Ce2AlGe6 (C2/m) by r²SCAN → shear elastic modulus 46.9 GPa, Young's modulus (Y) 116 GPa, Poisson's ratio (μ) 0.24, mass density 6.41 g/cm3, bulk modulus of elasticity 73.3 GPa, universal anisotropy factor A_U 0.22
Cu3BSe4 (I-42m) by r²SCAN → shear elastic modulus 29.2 GPa, Young's modulus (Y) 78.6 GPa, Poisson's ratio (μ) 0.35, mass density 5.79 g/cm3, bulk modulus of elasticity 84.9 GPa, universal anisotropy factor A_U 0.69
BaSe3 (P-421m) by r2SCAN+rVV10 → shear elastic modulus 23.3 GPa, Young's modulus (Y) 57.6 GPa, Poisson's ratio (μ) 0.24, mass density 5.51 g/cm3, bulk modulus of elasticity 36.5 GPa, universal anisotropy factor A_U 0.62 [expt.: density 5.52 g/cm³ (BaS3 type, X-ray powder diffraction)]
Sr2RhNbO6 (Fm-3m) by r²SCAN → shear elastic modulus 93.2 GPa, Young's modulus (Y) 240 GPa, Poisson's ratio (μ) 0.29, mass density 6.18 g/cm3, bulk modulus of elasticity 186 GPa, universal anisotropy factor A_U 0.48
C12H16B2CaO6 (P-1) by r2SCAN+rVV10 → shear elastic modulus 7.5 GPa, Young's modulus (Y) 19.7 GPa, Poisson's ratio (μ) 0.31, mass density 1.58 g/cm3, bulk modulus of elasticity 16.2 GPa, universal anisotropy factor A_U 2.8
Y3Mg3CuAu2 (P-62m) by r²SCAN → shear elastic modulus 26.8 GPa, Young's modulus (Y) 71.6 GPa, Poisson's ratio (μ) 0.34, mass density 6.62 g/cm3, bulk modulus of elasticity 72.3 GPa, universal anisotropy factor A_U 1.1
C2/c clinoferrosilite (FeSiO3) by r2SCAN+U → shear elastic modulus 39.8 GPa, Young's modulus (Y) 103 GPa, Poisson's ratio (μ) 0.29, mass density 3.93 g/cm3, bulk modulus of elasticity 53.9 GPa, universal anisotropy factor A_U 4.8 [expt.: bulk modulus 113 GPa (clinoferrosilite, C2/c, single crystal, isothermal, third-order Birch-Murnaghan fit, high-pressure phase extrapolated to zero pressure, high-pressure single-crystal XRD); FeSiO3 (Pbca): Poisson's ratio 0.28 (295 K, Voigt-Reuss-Hill average of measured elastic constants); FeSiO3 (ferrosilite (orthorhombic pyroxene), Pbca): shear modulus 52 GPa (single crystal, 298 K, isotropic average); FeSiO3 (ferrosilite, Pbca): density 3.998 g/cm³ (at STP)]
ordered Cs2K0.5Li0.5FeF6 (R-3m) by r2SCAN+U → shear elastic modulus 15.6 GPa, Young's modulus (Y) 40.8 GPa, Poisson's ratio (μ) 0.30, mass density 4.25 g/cm3, bulk modulus of elasticity 34.8 GPa, universal anisotropy factor A_U 0.09
Sr2PtCu3Ge4 (P-4m2) by r²SCAN → shear elastic modulus 34.6 GPa, Young's modulus (Y) 91.3 GPa, Poisson's ratio (μ) 0.32, mass density 7.54 g/cm3, bulk modulus of elasticity 82.9 GPa, universal anisotropy factor A_U 0.33
AuPb2 (I4/mcm) by r²SCAN → shear elastic modulus 11.6 GPa, Young's modulus (Y) 32.8 GPa, Poisson's ratio (μ) 0.41, mass density 12.9 g/cm3, bulk modulus of elasticity 62.9 GPa, universal anisotropy factor A_U 0.05
Ba2HfF8 (Pnma) by r²SCAN → shear elastic modulus 28.1 GPa, Young's modulus (Y) 72.3 GPa, Poisson's ratio (μ) 0.29, mass density 6.23 g/cm3, bulk modulus of elasticity 52.9 GPa, universal anisotropy factor A_U 0.35
Y2CoAuAl4 (Amm2) by r²SCAN → shear elastic modulus 58.1 GPa, Young's modulus (Y) 145 GPa, Poisson's ratio (μ) 0.25, mass density 6.00 g/cm3, bulk modulus of elasticity 93.1 GPa, universal anisotropy factor A_U 0.58
TeS2 (C2) by r2SCAN+rVV10 → shear elastic modulus 10.8 GPa, Young's modulus (Y) 27.1 GPa, Poisson's ratio (μ) 0.26, mass density 3.94 g/cm3, bulk modulus of elasticity 13.9 GPa, universal anisotropy factor A_U 6.2
CaTi(PO4)2 (C2/c) by r²SCAN → shear elastic modulus 52.3 GPa, Young's modulus (Y) 129 GPa, Poisson's ratio (μ) 0.23, mass density 3.17 g/cm3, bulk modulus of elasticity 72.5 GPa, universal anisotropy factor A_U 0.83
ordered Mg0.7Zn0.3 (C2/m) by r²SCAN → shear elastic modulus 16.7 GPa, Young's modulus (Y) 44.7 GPa, Poisson's ratio (μ) 0.34, mass density 3.12 g/cm3, bulk modulus of elasticity 46.3 GPa, universal anisotropy factor A_U 2.8 [expt.: Mg0.7Zn0.3 (amorphous): Young's modulus 35 GPa (metallic glass), density 2.92 g/cm³]
Y2ZrCu6 (P6/mmm) by r²SCAN → shear elastic modulus 22.4 GPa, Young's modulus (Y) 62.5 GPa, Poisson's ratio (μ) 0.39, mass density 7.02 g/cm3, bulk modulus of elasticity 91.5 GPa, universal anisotropy factor A_U 0.29
Ca3La2N4 (C2/m) by r²SCAN → shear elastic modulus 30.4 GPa, Young's modulus (Y) 77.0 GPa, Poisson's ratio (μ) 0.27, mass density 4.43 g/cm3, bulk modulus of elasticity 48.0 GPa, universal anisotropy factor A_U 2.5
ordered Sr0.1875Ca0.8125 (Amm2) by r²SCAN → shear elastic modulus 8.4 GPa, Young's modulus (Y) 21.6 GPa, Poisson's ratio (μ) 0.28, mass density 1.79 g/cm3, bulk modulus of elasticity 16.4 GPa, universal anisotropy factor A_U 3.8
Sr2Ni4AlGe3 (P-4m2) by r²SCAN → shear elastic modulus 41.6 GPa, Young's modulus (Y) 108 GPa, Poisson's ratio (μ) 0.30, mass density 6.29 g/cm3, bulk modulus of elasticity 92.4 GPa, universal anisotropy factor A_U 0.69
Ba3YPtRuO9 (C2/m) by r²SCAN → shear elastic modulus 40.7 GPa, Young's modulus (Y) 110 GPa, Poisson's ratio (μ) 0.35, mass density 7.04 g/cm3, bulk modulus of elasticity 119 GPa, universal anisotropy factor A_U 1.3
Y2MgFeC (P4/mmm) by r²SCAN → shear elastic modulus 50.2 GPa, Young's modulus (Y) 125 GPa, Poisson's ratio (μ) 0.24, mass density 4.60 g/cm3, bulk modulus of elasticity 80.9 GPa, universal anisotropy factor A_U 1.3
Au2GeTe3 (Imm2) by r2SCAN+rVV10 → shear elastic modulus 15.8 GPa, Young's modulus (Y) 43.6 GPa, Poisson's ratio (μ) 0.37, mass density 7.86 g/cm3, bulk modulus of elasticity 56.8 GPa, universal anisotropy factor A_U 1.4
FeTe2O5 (Pna21) by r2SCAN+U → shear elastic modulus 29.7 GPa, Young's modulus (Y) 77.3 GPa, Poisson's ratio (μ) 0.30, mass density 5.40 g/cm3, bulk modulus of elasticity 64.0 GPa, universal anisotropy factor A_U 0.39
ordered Mg2In0.5Ga0.5 (C2/m) by r²SCAN → shear elastic modulus 19.1 GPa, Young's modulus (Y) 50.5 GPa, Poisson's ratio (μ) 0.32, mass density 3.68 g/cm3, bulk modulus of elasticity 46.7 GPa, universal anisotropy factor A_U 0.14